niobium arsenide (space group No. 187) | GGA-PBEsol | average volume per atom 17 Å^3/atom [observed: NbAs (I41md): volume = 17.39 Å³/atom (diffraction)]
K$_5$AgSe$_3$ (potassium silver selenide) (space group No. 189) | GGA-PBEsol (remark: without LO-TO splitting) | ω$_{max}$(Γ) 173 1/cm
Hf4CNS2 (space group P-31m) | MACE-MPA-0 (machine-learned potential) | E$_{form}$ -1.5 eV/atom
TaNb$_3$O$_8$ (tantalum niobium oxide) (space group No. 47) | MACE-MPA-0 (machine-learned potential) | bulk modulus B$_0$ 229 GPa
Ge2SSe, sheet, +1.5% biaxial strain in its plane | GGA-PBEsol | lowest zone-center optical phonon frequency (negative if imaginary) 74.35 1/cm
magnesium sulfide (space group No. 186) | GGA-PBE | total (electronic + ionic) dielectric constant 7 [observed: MgS (rock salt, Fm-3m): static permittivity = 11]
anatase (titanium dioxide) | GGA-PBEsol | total (electronic + ionic) dielectric constant 49 [observed: static permittivity = 31 (anatase, average over directions)]
t-hafnium oxide | AM05 | computed energy gap 4.6 eV [observed: HfO2 (phase not stated): band gap = 5.8 eV (approximate value)]
Ti4MoAl3 (space group Cm) | GGA-PBE (remark: doubtful: the average over energy may be far from the value at the Fermi level itself, and can even change the other way) | N(E) within ~0.2 eV of E$_F$ 0.805 states/eV per atom
Al$_3$P$_2$As (space group No. 25), under +2.4% shear between [001] and [100] | GFN1-xTB (tight binding) (remark: without LO-TO splitting) | ω$_{max}$(Γ) 417 1/cm
SnHfTe4 (space group I-4), biaxially strained by -1.2% in the (001) plane | GGA-PBE (remark: doubtful: the gap is so narrow that the bands may be inverted) | direction-averaged hole mass m$_h$ (harmonic mean) 0.478 mₑ
Ta$_5$WN$_3$ (tantalum tungsten nitride) (space group No. 8), biaxially strained by -3% in the (100) plane | r²SCAN | longest N bond length in the first coordination shell 2.161 Å | ε$_{zz}$ (z normal to the (100) plane) 2.571 %
Pb2SeTe (space group R-3m) | GGA-PBE | average volume per atom 32 Å^3/atom
Cu-Zr compound CuZr (space group No. 221), biaxially strained by +2% in the (111) plane | GGA-PBEsol | N(E) within ~0.2 eV of E$_F$ 1.380 states/eV per atom | average band velocity magnitude at E$_F$ 2.966 10⁵ m/s | energy relative to the unstrained structure 7.502 meV/atom | mean in-plane stress (negative in compression) 3.768 GPa
Sr$_2$HfPbO$_6$ (strontium hafnium lead oxide) (space group No. 25) | MACE-MPA-0 (machine-learned potential) (remark: without LO-TO splitting) | ω$_{max}$(Γ) 695 1/cm
B20 nickel monosilicide (space group No. 198), -1.5% uniaxial strain parallel to [111] | MACE-MPA-0 (machine-learned potential) | energy relative to the unstrained structure 1.457 meV/atom | stress along the uniaxial loading direction (positive for tension) -2.780 GPa
CrNbN$_2$ (chromium niobium nitride) (space group No. 123) | GGA-PBEsol | N(E) within ~0.2 eV of E$_F$ 0.449 states/eV per atom | average band velocity magnitude at E$_F$ 6.072 10⁵ m/s | spin polarization near the Fermi level 2.93 % | largest single-site spin moment (m$_{max}$) 2.106 μB
hexagonal close-packed aluminum | GGA-PBEsol | average volume per atom 16 Å^3/atom [observed: Al (Fm-3m): volume = 16.41 Å³/atom (diffraction)]
Ce$_2$SbO$_2$ (space group No. 139), cell parameters taken from Ce$_2$BiO$_2$ | revPBE | N(E) within ~0.2 eV of E$_F$ 1.839 states/eV per atom | spin polarization near the Fermi level 92.59 % | largest single-site spin moment (m$_{max}$) 0.541 μB
Hf$_5$ZrN$_6$ (hafnium zirconium nitride) (space group No. 164) | GGA-PBEsol (remark: doubtful: it includes the strain energy of another functional's geometry) | E$_{form}$ -2.1 eV/atom
GaBN2 (space group P-62m), at 0.5 GPa | HSE06@PBE | computed energy gap 3.5 eV
MoW$_2$Se$_9$ (molybdenum tungsten selenide) (space group No. 65) | PET-MAD-S 1.6 (machine-learned potential) (remark: without LO-TO splitting) | ω$_{max}$(Γ) 268 1/cm
Co$_2$NBr (space group No. 156) | MACE-MPA-0 (machine-learned potential) | bulk modulus B$_0$ 57 GPa
tantalum nitride (space group No. 194) | GGA-PBEsol | N(E) within ~0.2 eV of E$_F$ 0.168 states/eV per atom | average band velocity magnitude at E$_F$ 4.382 10⁵ m/s | isotropic shear modulus μ (Hill approximation) 231.3 GPa | Young's modulus (Voigt–Reuss–Hill average) 572.6 GPa | elastic stiffness c11 681.7 GPa | elastic stiffness c12 238.1 GPa [observed: TaN (ε, P-62m): Young's modulus = 575.65 GPa (293 K)]
LiAu$_2$CuSe$_2$ (lithium gold copper selenide) (space group No. 187) | GGA-PBE (remark: doubtful) | N(E) within ~0.2 eV of E$_F$ 0.170 states/eV per atom
Sn$_5$Ge$_6$Si$_3$ (space group No. 160) | GGA-PBEsol | lattice parameter a 4.201 Å | c-axis lattice parameter 71.97 Å | density 5.043 g/cm3 | mean distance to the closest neighbouring atom 2.513 Å | shortest Sn–neighbor distance in the first coordination shell 2.579 Å | longest Sn bond length in the first coordination shell 2.826 Å
BiSb3Se3Te3 (space group R3m), +0.8% biaxial strain in the (001) plane | PBE+D3(BJ) (remark: doubtful: the gap is so narrow that the bands may be crossed or inverted) | computed minimum direct band gap 0.106 eV
Sr$_2$TiPbO$_6$ (strontium titanium lead oxide) (space group No. 123), at p = 6 GPa | PBE0 | computed energy gap 2.2 eV
La-Ni-Tl compound La$_2$Ni$_2$Tl (space group No. 55) | GGA-PBE | magnetic moment per atom 0.0 μ_B/atom
RuIrGeSi (space group No. 99) | r²SCAN | N(E) within ~0.2 eV of E$_F$ 0.417 states/eV per atom | average band velocity magnitude at E$_F$ 5.555 10⁵ m/s | elastic stiffness c11 423.9 GPa | elastic stiffness c12 118.5 GPa | elastic stiffness c13 182.7 GPa | elastic stiffness c33 317.6 GPa
CuBiC$_2$O$_6$ (space group No. 148) | SevenNet-0 (machine-learned potential) | lowest zone-center optical phonon frequency (negative if imaginary) 69.79 1/cm
MoReSe$_4$ (molybdenum rhenium selenide) (space group No. 187), at p = 3 GPa | PBE+D3(BJ) | average volume per atom 18 Å^3/atom